Task: estimate the HSE06 result for Na$_4$BaO$_3$ [Imm2, no. 44].
Answer: net moment 0.0 μB per atom

Q: What does PBE give for Ag$_2$SrSiS$_4$ [I$\bar{4}$2m, no. 121]?
A: The energy of formation is -0.9 eV per atom.

Q: What does HSE06 give for Ca$_4$MnO$_5$ [R$\bar{3}$m, no. 166]?
A: The energy of formation is -2.8 eV per atom.

Task: estimate the PBE result for TiBeSi [P$\bar{6}$m2, no. 187].
Answer: volume 13 Å³ per atom

Q: What does HSEsol give for ordered NaGa$_{0.5}$Al$_{0.5}$Te$_2$ [I$\bar{4}$2m, no. 121]?
A: The energy of formation is -0.8 eV per atom.

Q: What does HSE06 give for FeCr$_4$VS$_8$ [P2/m, no. 10]?
A: The calculated least direct gap is 1.71 eV and the density is 3.95 g/cm³.

Task: estimate the r2SCAN result for Rh5Si3 [Pbam].
Answer: density 9.41 g/cm³, energy above competing phases 42 meV/atom, cohesive energy 5.93 eV/atom and states at Fermi level 0.51 per eV per atom
When it is measured, the density is 9.47 g/cm³ (Rh5Ge3 type).

Task: estimate the r2SCANh result for BaAl4S7 [Pmn21].
Answer: calculated least direct gap 4.42 eV, density 2.83 g/cm³ and energy above competing phases -1 meV/atom

Q: What does r2SCAN give for Mo$_2$BC (molybdenum borocarbide) [Cmcm, no. 63]?
A: The energy of formation is -0.3 eV per atom.

Task: estimate the r2SCAN+U result for Na$_5$Mn$_3$O$_8$ [P1, no. 1].
Answer: volume 10 Å³ per atom

Task: estimate the r2SCAN result for Mn$_2$NiAs [Cmcm, no. 63].
Answer: energy of formation -0.3 eV per atom

Q: What does r2SCAN+rVV10 give for rhombohedral arsenic?
A: The calculated band gap is 0.0 eV.
In experiments on As (Cmce), the band gap is 0.29 eV (quoted from a scanning tunnelling study).

Task: estimate the r2SCAN result for CrH$_2$ (chromium dihydride) [Pnnm, no. 58].
Answer: density 4.00 g/cm³, energy above competing phases 45 meV/atom, cohesive energy 2.68 eV/atom and states at Fermi level 0.35 per eV per atom

Q: What does r2SCAN give for MnIrP [Pnma]?
A: The energy of formation is -0.6 eV per atom.

Q: What does r2SCAN give for Na$_2$CrMoS$_4$ [P2/c, no. 13]?
A: The volume is 18 Å³ per atom.

Task: estimate the G0W0@r2SCAN result for NaBa$_2$O(BO$_3$) [C2/c, no. 15].
Answer: calculated excess of the least direct gap over the band gap by G0W0, before the exciton 0.07 eV

Task: estimate the r2SCAN+U result for Cs3CoO4 [C2/m] (remark: the magnetic order is undecided).
Answer: net moment 0.6 μB per atom

Task: estimate the r2SCAN+rVV10 result for Cs$_2$VTe$_3$ [C2/m, no. 12].
Answer: largest atomic moment 0.86 μB, magnetisation 0.00 T and lead of parallel spins over the best other order -20 meV per magnetic atom

Q: What does PBE give for Rb$_2$Tl(BF$_4$)$_3$ [Imm2, no. 44]?
A: The density is 3.22 g/cm³, the energy above competing phases is 26 meV/atom and the cohesive energy is 4.89 eV/atom.

Task: estimate the PBE result for SrSiH$_8$ [P$\bar{3}$1c, no. 163].
Answer: net moment 0.0 μB per atom

Q: What does r2SCAN+rVV10 give for TiMn4Cu2Sn [I4/mmm]?
A: The energy of formation is 0.0 eV per atom.

Task: estimate the r2SCAN result for ScNiIn$_2$ [Cmcm, no. 63].
Answer: energy of formation -0.4 eV per atom

Q: What does r2SCAN+rVV10 give for CaAl2Si2-type BaMg2As2 [P-3m1]?
A: The density is 4.17 g/cm³, the energy above competing phases is -127 meV/atom and the cohesive energy is 3.55 eV/atom.

Q: What does r2SCAN give for LuHS [P-6m2]?
A: The bulk modulus is 104 GPa.

Task: estimate the r2SCAN+U result for RbAgNiF6 [F-43m].
Answer: net moment 0.0 μB per atom

Task: estimate the r2SCAN0 result for tetragonal yttrium oxyfluoride.
Answer: volume 13 Å³ per atom
Experiment gives YOF (R-3m) a volume of 13.10 Å³/atom (diffraction).

Q: What does r2SCAN+U give for romanechite-type Na$_2$Mn$_5$O$_{10}$?
A: The calculated least direct gap is 1.22 eV.

Q: What does an independent-particle absorption spectrum (r2SCAN+rVV10, shifted to HSE06's gap) give for NbCl$_5$ (niobium pentachloride) [P$\bar{1}$, no. 2] (gap: HSE06, wavelength: 589, thickness: 500)?
A: The calculated height of the onset of absorption above the band gap is 0.14 eV, the spread of the onset of absorption between polarisations is 0.06 eV, the absorption coefficient at 589 nm is 0.00 per μm, the limiting solar efficiency of a film 500 nm thick is 1.3 %, the refractive index at 589 nm is 2.25 and the birefringence at 589 nm is 0.259.

Q: What does r2SCAN give for CsNaHfF$_6$ [P4/nmm, no. 129]?
A: The volume is 19 Å³ per atom.

Task: estimate the PBE result for ZrSi$_4$C$_5$ [R3m, no. 160].
Answer: net moment 0.0 μB per atom

Q: What does r2SCAN0 give for CaSiF6 [Fm-3m]?
A: The volume is 15 Å³ per atom.

Task: estimate the r2SCAN result for NiMnS2 [P63mc].
Answer: largest atomic moment 4.17 μB, magnetisation 0.57 T and lead of parallel spins over the best other order 50 meV per magnetic atom